When ordered Pd2Si0.25Ge0.75 (P-6m2, hexagonal) is calculated with GGA-PBE, the mean density of states in a window of roughly ±0.4 eV centred on EF is 0.479 states/eV per atom.
We ran GGA-PBEsol on Lu2CoRu5B4 (Cmmm, orthorhombic) and found that its mean density of states in a window of roughly ±0.4 eV centred on EF is 0.643 states/eV per atom.
We ran GGA-PBE on W2NbAl9 (P-1, triclinic) and found that its mean density of states in a window of roughly ±0.4 eV centred on EF is 0.278 states/eV per atom.
When In2AlNSb2 (C2/m, monoclinic) is calculated with r²SCAN, the mean density of states in a window of roughly ±0.4 eV centred on EF is 0.319 states/eV per atom.
We ran GGA-PBE on HfMn6Sn6 (P6/mmm, hexagonal) (in the ferromagnetic phase) and found that its mean density of states in a window of roughly ±0.4 eV centred on EF is 0.544 states/eV per atom, its spin polarisation of the electronic states near the Fermi level is -4.47 % and its largest atomic spin magnetic moment is 2.349 Bohr magnetons. Experimentally, HfMn6Sn6 (P6/mmm) has an ordered moment of 2.18 μB (for Mn, at 2 K, by neutron diffraction).
When 4H-BaRuO3 (P63/mmc, hexagonal) is calculated with GGA-PBE (remark: doubtful), the mean density of states in a window of roughly ±0.4 eV centred on EF is 0.595 states/eV per atom.
We ran GFN1-xTB (tight binding) on VSi5C6 (P-4m2, tetragonal) (at 7.5 gigapascals) and found that its mean density of states in a window of roughly ±0.4 eV centred on EF is 0.372 states/eV per atom.
When RuZrMo4N6 (P3m1) is calculated with GGA-PBEsol, the mean density of states in a window of roughly ±0.4 eV centred on EF is 0.549 states/eV per atom.
We ran GFN1-xTB (tight binding) on TaW2MoS8 (Pmm2, orthorhombic) and found that its mean density of states in a window of roughly ±0.4 eV centred on EF is 0.282 states/eV per atom.
We ran r²SCAN on MoVW2Se8 (P2/m, monoclinic) and found that its mean density of states in a window of roughly ±0.4 eV centred on EF is 0.441 states/eV per atom.
We ran r²SCAN on HfRe2 (P63/mmc) (+1.5% biaxial strain in the (0001) plane, other dimensions held) and found that its mean density of states in a window of roughly ±0.4 eV centred on EF is 0.805 states/eV per atom, its strain energy Es is 14.51 meV/atom and its direction-averaged in-plane stress σip (positive for tension) is 8.796 GPa.
When In3NAsSb (P3m1, trigonal) (at 1.5 gigapascals) is calculated with revPBE+D3(BJ), the mean density of states in a window of roughly ±0.4 eV centred on EF is 0.142 states/eV per atom.
When MgCo6P4 (P-6m2, hexagonal) (uniaxial [0001] strain of +1%) is calculated with LAK, the mean density of states in a window of roughly ±0.4 eV centred on EF is 0.567 states/eV per atom, the strain energy Es is 0.778 meV/atom and the longitudinal stress in uniaxial tension (+) or compression (−) is 2.180 GPa.
We ran GGA-PBE on ZrHf2TaSi8 (C222, orthorhombic) and found that its mean density of states in a window of roughly ±0.4 eV centred on EF is 0.267 states/eV per atom.
When LaMn3Si2 (P6/mmm, hexagonal) (ISPIN = 1) is calculated with WC, the mean density of states in a window of roughly ±0.4 eV centred on EF is 1.568 states/eV per atom.
When Ru3Co6Cu5 (P3m1, trigonal) (uniaxial [0001] strain of -0.5%) is calculated with GGA-PBEsol, the mean density of states in a window of roughly ±0.4 eV centred on EF is 0.990 states/eV per atom, the spin polarisation of the electronic states near the Fermi level is -21.01 %, the largest atomic spin magnetic moment is 1.595 Bohr magnetons, the strain energy Es is 0.364 meV/atom and the longitudinal stress in uniaxial tension (+) or compression (−) is -1.440 GPa.